* Rb2AsOF5 (space group I4mm), -0.5% biaxial strain in the (110) plane: DFT-r2SCAN static ε_r 5
* Rb2SnCd2Te4 (space group C2/m): DFT-HSE06 computed E_g^dir 1.756 eV
* MgYScHfO6 (space group R3), -2.4% biaxial strain in the (0001) plane: HSE06+BSE binding energy of the lowest Q = 0 exciton 0.955 eV, lowest optically allowed excitonic transition energy 5.505 eV, RI at 589 nm (incl. excitons) 2.081
* BaTiS3 (barium titanium trisulfide) (space group R-3c), on the lattice of BaHfS3: r²SCAN+D3(BJ)-ATM computed electronic band gap 0.3 eV [observed: unstrained BaTiS3 (hexagonal room-temperature phase, P63cm): band gap = 0.3 eV (300 K, scanning tunnelling spectroscopy)]
* SrIn4AgPd2 (space group Immm): HISS average DOS within approximately ±0.2 eV of the Fermi level 0.303 states/eV per atom
* PdNi2Ga (space group P4/mmm): PET-OMat-S (machine-learned potential) (remark: without LO-TO splitting) top zone-centre optical mode 253 cm⁻¹
* 4H-germanium carbide: DFT-PBEsol atomic volume 12 Å³ per atom
* Y2Pt3PdSi2 (space group P3m1): AM05 heat of formation -1.1 eV/atom
* Ga2CS (space group I-42d), -1.2% biaxial strain in the (100) plane: DFT-r2SCAN total energy per atom referenced to zero strain 2.799 meV atom⁻¹, mean in-plane stress (negative in compression) -2.406 GPa
* HfTi2InB (space group P4/mmm): r²SCAN+SOC average DOS within approximately ±0.2 eV of the Fermi level 0.625 states/eV per atom
* Hg4Cu (space group I4/mmm): DFT (LDA) computed electronic band gap 0.0 eV
* SiGe (space group P-6m2): DFT-PBEsol G_VRH 56.22 GPa, aggregate Young's modulus Y (VRH) 137.0 GPa, energy relative to zinc blende 7.88 meV atom⁻¹, polycrystalline Poisson's ratio ν (Hill average) 0.219, empirically estimated Vickers hardness 8.489 GPa
* Cs2PdH4 (space group P4_2/mnm), +1.2% uniaxial strain along [001]: DFT (LDA) total energy per atom referenced to zero strain 0.117 meV atom⁻¹, stress along the uniaxial loading direction (positive for tension) 0.152 GPa
* Y2Ga2AlSb5 (space group R3m): LC-ωPBE computed electronic band gap 5.1 eV
* ScZn2SbO6 (space group R3): DFT-PBEsol bulk modulus B 182 GPa
* Pt2Si2SO5 (space group Cm): DFT-PBEsol (remark: doubtful) hole effective mass m_h* harmonically averaged over directions 0.669 mₑ
* Al3N2P (space group P3m1): TPSS heat of formation -0.9 eV/atom
* Ba2Ge3Si (space group P-6m2): DFT-HSE06 heat of formation -0.4 eV/atom
* Sc2AsPO6 (space group R3m): SevenNet-0 (machine-learned potential) atomic volume 15 Å³ per atom
* Hg3Se2Te (space group C2): PET-OMat-S+D3(BJ) (machine-learned potential) G_VRH 13.54 GPa, aggregate Young's modulus Y (VRH) 35.20 GPa, polycrystalline Poisson's ratio ν (Hill average) 0.300, polycrystalline longitudinal elastic wave velocity v_l 2.306 km s⁻¹, transverse wave speed c_T in a polycrystalline solid 1.233 km s⁻¹, Debye temperature Θ_D from the average sound velocity 135.7 K
* TaRu5Si4 (space group P4/mmm), at 2 GPa: r²SCAN+SOC average DOS within approximately ±0.2 eV of the Fermi level 0.344 states/eV per atom
* ZnSiO3 (zinc metasilicate) (space group Amm2): evGW0@r²SCAN computed E_g^dir 6.170 eV
* Lu2Sn2O7 (lutetium stannate) (space group C2/m): DFT-r2SCAN electron band mass 0.40 mₑ
* MnAu5 (space group Cmmm), on the lattice of MnPd5: DFT (LDA) net magnetic moment μ 0.7 μB per atom
* HfPt2SSe5 (space group P3m1): rVV10 bulk modulus B 44 GPa
* La4Mg3Ga (space group R-3m): r²SCAN+SOC average DOS within approximately ±0.2 eV of the Fermi level 1.055 states/eV per atom
* YLu3Al4 (space group Im-3m): DFT (LDA) atomic volume 21 Å³ per atom
* Hf2TiRu3Al6 (space group Imm2): DFT (LDA) heat of formation -0.5 eV/atom
* Rb2NaInI3Cl (space group Pm): DFT-PBEsol ⟨ε_∞⟩ 3.634, direction-averaged n(0) 1.906
* CaAl2B2O7 (space group R32): DFT (LDA) ⟨ε_∞⟩ 2.527, direction-averaged n(0) 1.590, optical birefringence (extraordinary minus ordinary) -0.076
* KRbLaSbSe4 (space group P2/m): DFT-PBEsol heat of formation -1.2 eV/atom
* YZrIr2Al (space group I-4m2): DFT-PBEsol lowest q = 0 optical phonon frequency ν_opt (minus sign if imaginary) 88.05 cm⁻¹